Computed values

| compound | space group | case | theory | remark | result | expt. |
|---|---|---|---|---|---|---|
| Sr4PBiO | I4mm | - | HSE | - | calculated largest gap near EF 1.689 eV; calculated energy separation between the highest filled and lowest empty states 1.689 eV | - |
| chalcopyrite CuAlS2 | I-42d | Te substituting for Cu, 1 in 8 | HSE | doubtful: a hybrid seldom loses a moment, so this one has probably kept a false state from its start | calculated largest gap near EF 1.956 eV; calculated energy separation between the highest filled and lowest empty states 0.000 eV; net magnetic moment of the simulation cell (spin only) 0.000 Bohr magnetons; maximum local spin moment 0.000 Bohr magnetons | undoped CuAlS2 (chalcopyrite, I-42d): band gap 3.5 eV |
| K3CuC4N4 | R3c | - | r²SCAN | - | calculated largest gap near EF 4.400 eV; calculated energy separation between the highest filled and lowest empty states 4.400 eV | - |
| BiSF | Pnma | - | GW (G0W0@r2SCAN) | - | calculated largest gap near EF 2.796 eV; calculated energy separation between the highest filled and lowest empty states 2.796 eV | - |
| Na3AlAs2 | Ibam | neutral Al monovacancy, 48-atom simulation cell | HISS | doubtful | calculated largest gap near EF 0.630 eV; calculated energy separation between the highest filled and lowest empty states 0.630 eV | - |
| skippenite (Bi2Se2Te) | R-3m | - | HSE06+D3(BJ) | - | calculated largest gap near EF 1.145 eV; calculated energy separation between the highest filled and lowest empty states 1.145 eV | Bi2Se2Te (alloy, R-3m): band gap 0.25 eV (ARPES at 10-80 K) |
| Ge7Si3 | I-4m2 | Sb substitutional on Ge (site 3 of 4), site fraction 1/21 | GGA-PBEsol | - | calculated largest gap near EF 0.370 eV; calculated energy separation between the highest filled and lowest empty states 0.000 eV | - |
| HfSe3 | P21/m | C substituting for Se (site 1 of 3), 1 in 24 | HSE06+D3(BJ) | - | calculated largest gap near EF 0.770 eV; calculated energy separation between the highest filled and lowest empty states 0.770 eV | undoped HfSe3 (ZrSe3 type, P21/m): optical gap 1.02 eV (diffuse reflectance spectroscopy) |
| Bi2AsS2 | C2/m | Sb substitutional on Bi (3-fold site), 12.5% Sb-doped | HSE | - | calculated largest gap near EF 0.781 eV; calculated energy separation between the highest filled and lowest empty states 0.781 eV | - |
| In3Ga4AlN8 | Pm | - | mTASK | - | calculated largest gap near EF 1.632 eV; calculated energy separation between the highest filled and lowest empty states 1.632 eV | - |
| Ba2LaRuO6 | P-1 | Hf substitutional on La, site fraction 1/4 | B1WC | not the ground state | calculated largest gap near EF 1.113 eV; calculated energy separation between the highest filled and lowest empty states 0.000 eV; net magnetic moment of the simulation cell (spin only) 11 Bohr magnetons; maximum local spin moment 2.014 Bohr magnetons | - |
| GaAl6P2As5 | Imm2 | - | r2SCAN+SOC | - | calculated largest gap near EF 1.687 eV; calculated energy separation between the highest filled and lowest empty states 1.687 eV | - |
| ZnCrPO5 | P-1 | Au substituting for Zn, 1 in 4 | HSE | - | calculated largest gap near EF 1.974 eV; calculated energy separation between the highest filled and lowest empty states 1.170 eV; net magnetic moment of the simulation cell (spin only) 1 Bohr magnetons; maximum local spin moment 2.511 Bohr magnetons | - |
| beta-magnesium orthosilicate | - | Nb substitutional on Si, site fraction 1/4 | HSE | - | calculated largest gap near EF 3.584 eV; calculated energy separation between the highest filled and lowest empty states 2.140 eV; net magnetic moment of the simulation cell (spin only) 1 Bohr magnetons | undoped Mg2SiO4 (forsterite, Pnma): band gap 8.8 eV (298 K, approximate value) |
| Ga3AlN4 | I-42m | neutral antisite Ga on the Al sublattice, 32-atom simulation cell | HSE | - | calculated largest gap near EF 3.521 eV; calculated energy separation between the highest filled and lowest empty states 3.521 eV | Al0.25Ga0.75N (alloy, amorphous): optical gap 4.1 eV (film, from transmission cutoff near 300 nm, UV-visible transmission) |
| Cs3RbCd2Pb2 | Pm | neutral Pb vacancy (site 2 of 2), 32-atom cell | r2SCAN+rVV10 | - | calculated largest gap near EF 0.362 eV; calculated energy separation between the highest filled and lowest empty states 0.000 eV | - |